Computed values

manganese orthotellurate [No. 148] | r²SCAN+rVV10 | theoretical density: 5.41 g/cm³ | decomposition energy ΔEd (compound minus competing phases): 138 meV per atom | crystal binding energy relative to isolated atoms: 4.73 eV per atom; vs experiment: density = 5.19 g/cm³ (Mg3TeO6 type, pycnometry)
Gd2MgTe4 [No. 74] | r2SCAN | ΔHf: -1.43 eV per atom
iron(III) chloride [No. 71] | r²SCAN+U+rVV10 | ΔHf: -0.99 eV per atom; vs experiment: FeCl3 (R-3): formation enthalpy = -399.49 kJ/mol (298.15 K)
indium vanadate-III | PBE | theoretical density: 4.49 g/cm³ | decomposition energy ΔEd (compound minus competing phases): -61 meV per atom | crystal binding energy relative to isolated atoms: 5.42 eV per atom; vs experiment: InVO4 (phase not stated): density = 4.61 g/cm³ (crystalline phase)
RbSrBi [No. 189] | r²SCAN+rVV10 | shear modulus G: 12.5 GPa | elastic modulus (E): 31.2 GPa
RbTl3Br2Cl2 [No. 166] | r²SCAN+rVV10 | magnetic moment: 0.00 μB/atom
Fe2CoB2 [P4/mbm] | r2SCAN | ΔHf: -0.23 eV per atom
ordered Hg0.9Cd0.1 [No. 155] | r2SCAN | theoretical density: 11.72 g/cm³ | crystal binding energy relative to isolated atoms: 0.51 eV per atom | electronic density of states at the Fermi level N(EF): 0.081 per eV per atom
K3Ca2Y3Se8 [No. 6] | an optimally tuned hybrid (PBE-based) | tuned short-range exact-exchange admixture: 43.1 % | spread of the Wannier function used for tuning: 2.40 Å²
Fe5SiB2 [No. 140] | PBE | calculated E_gap: 0.00 eV; vs experiment: band gap = 0 eV (metallic, no gap)
Cs2PtSb2 [No. 63] | HSEsol | calculated E_gap: 1.24 eV
Tl2CdSe4 [I-4] | r²SCAN+rVV10 | calculated smallest direct band-gap energy Eg,dir: 0.48 eV; vs experiment: band gap = 0.84 eV (thiogallate type)